Computed values

r²SCAN predicts that HfNbMn₄Al₂ (P4/mmm) has a G-modulus of 63 GPa and a Young's modulus E of 153 GPa. r²SCAN gives AuGaSiO5 (Pnnm) a net magnetization of 0.0 μB/atom. r2SCAN+rVV10 predicts that Bi2CuInO6 (P1) has a theoretical energy gap of 1.0 eV. r2SCAN+U predicts that MnSi₂B₂O₈ (Pnma) has a formation energy per atom of -2.8 eV atom⁻¹. r²SCAN predicts that Mo₃Mn₈In (P4̄m2) has a G-modulus of 73 GPa and a Young's modulus E of 177 GPa. r²SCAN gives ZrNiCu₂ (P2₁/c) a net magnetization of 0.0 μB/atom. BEEF-vdW against the same mixture relaxed again gives Pt₄Au₅P (Cmmm) (compare: mixture) a ΔE vs. competing-phase mixture (BEEF-vdW) of 15 meV atom⁻¹. r2SCAN+rVV10 predicts that Li₂MgAs₂ (P4/mbm) has a net magnetization of 0.0 μB/atom. r2SCAN+U gives SrMnGeO₅ (Pbam) a formation energy per atom of -2.3 eV atom⁻¹. r²SCAN gives LaYb2N3 (P63/mmc) a formation energy per atom of -1.5 eV atom⁻¹. r²SCAN predicts that ThC (P6₃/mmc) has a V/N of 19 Å3/atom. In the lab, ThC (Fm-3m) shows a volume of 24.46 Å³/atom (diffraction). r²SCAN gives NbWB₂ (I4₁md) a V/N of 11 Å3/atom. HSE predicts that SrSb2B2O7 (R32) has a theoretical smallest direct gap of 4.10 eV. HSE predicts that CuMn₂(PO₄)₃ (P1̄) has a formation energy per atom of -2.0 eV atom⁻¹. r2SCAN+U predicts that SrV₂O₅ (C2/c) has a density ρ of 3.96 g/cc and an energy above the convex hull of competing phases of 161 meV atom⁻¹. r²SCAN gives the (101) surface of KAl3Si (I4mm) an E_surf of 0.6 J/m^2.